First-principles data

According to DFT-r2SCAN, Li7O3 (R-3) has a mean atomic volume of 8.7 Å³ per atom.
At the DFT-r2SCAN level, Cu3Si3B2 (R-3) shows a mean atomic volume of 13.2 Å³ per atom.
According to DFT-r2SCAN, AlHf2O3 (Amm2) has a mean atomic volume of 15.0 Å³ per atom.
According to DFT-r2SCAN, La3Si3Sb (P2/m) has a mean atomic volume of 28.1 Å³ per atom.
As measured, BiNbO4 (P-1) has a volume of 13.55 Å³/atom (diffraction). At the DFT-r2SCAN level, bismuth orthoniobate (BiNbO4) (Cc) shows a mean atomic volume of 18.2 Å³ per atom.
According to DFT-r2SCAN, AuMoN (P-3m1) has a mean atomic volume of 13.5 Å³ per atom.
At the DFT-r2SCAN level, LiCu3Ti2O6 (C2/m) shows a mean atomic volume of 11.0 Å³ per atom.
According to r²SCAN+U, SrCu2PdO4 (Ama2) has a mean atomic volume of 11.8 Å³ per atom.
According to r²SCAN+U, CoWBO6 (C2) has a mean atomic volume of 10.4 Å³ per atom.
According to DFT-r2SCAN, AgScIr2O6 (C2/m) has a mean atomic volume of 14.9 Å³ per atom.
At the DFT-r2SCAN level, Ca3SiSe5 (Pbcm) shows a mean atomic volume of 27.6 Å³ per atom.
At the DFT-r2SCAN level, GaGe3N5 (Pna21) shows a mean atomic volume of 12.3 Å³ per atom.
According to DFT-r2SCAN, LaGe3N5 (Pna21) has a mean atomic volume of 13.3 Å³ per atom.
According to DFT-r2SCAN, AgNiSbXeF11 (C2/c) has a mean atomic volume of 15.1 Å³ per atom.
At the r²SCAN+U level, Ti2Ge2O5 (Pmm2) shows a mean atomic volume of 13.1 Å³ per atom.
At the r²SCAN+rVV10 level, Cu2Hg2SnSe5 (Cc) shows a mean atomic volume of 25.1 Å³ per atom.
According to r²SCAN+rVV10, MgRu3Sb3 (P61) has a mean atomic volume of 18.5 Å³ per atom.
According to DFT-r2SCAN, TlOsO4 (I41/amd) has a mean atomic volume of 18.8 Å³ per atom.
At the DFT-r2SCAN level, Mg2MoO5 (Cc) shows a mean atomic volume of 11.1 Å³ per atom.
According to DFT-r2SCAN, LaCuZrN2 (P21/m) (treated as non-magnetic) has a mean atomic volume of 14.2 Å³ per atom.
According to DFT-r2SCAN, FeBe4Al (F-43m) has a mean atomic volume of 9.1 Å³ per atom.
At the r²SCAN+U level, K2Fe5Ge6O19(OH)3 (P3) shows a mean atomic volume of 10.2 Å³ per atom.
According to DFT-r2SCAN, Ta2V4InSn (P4/mmm) has a mean atomic volume of 16.7 Å³ per atom.
At the DFT-r2SCAN level, RbBaNiIrO6 (R-3m) shows a mean atomic volume of 13.7 Å³ per atom.
According to r²SCANh, BaVO3 (I4/mmm) has a mean atomic volume of 12.3 Å³ per atom.
According to DFT-r2SCAN, Zn4Ge5As6Po (F-43m) has a mean atomic volume of 23.7 Å³ per atom.
According to r²SCAN+rVV10, Ge2S4F (C2) has a mean atomic volume of 22.8 Å³ per atom.
At the r²SCAN+rVV10 level, MgMn2Rh2P4 (P21/m) shows a mean atomic volume of 14.4 Å³ per atom.
According to DFT-r2SCAN, TaW (Fd-3m) has a mean atomic volume of 16.8 Å³ per atom.
According to r²SCAN+rVV10, ZnP (P42/mnm) (treated as non-magnetic) has a mean atomic volume of 18.6 Å³ per atom.
At the DFT-r2SCAN level, W3BC2 (P-6m2) shows a mean atomic volume of 10.7 Å³ per atom.
At the r²SCAN+rVV10 level, Hf2O3Se (P-1) shows a mean atomic volume of 15.1 Å³ per atom.